ThCo2Si2 (I4/mmm): theory against experiment

### Lattice constant c
| source | value | notes |
|---|---|---|
| PBEsol | 9.571 Å | calculated |
| lab | 9.76 Å | diffraction |

### Lattice constant a
| source | value | notes |
|---|---|---|
| PBEsol | 3.988 Å | calculated |
| lab | 4.015 Å | diffraction |